compound	theory	atomic volume [Å^3/atom]	lab value
antifluorite Li₂O	r2SCAN+D3(BJ)	8.0	volume 8.23 Å³/atom (diffraction)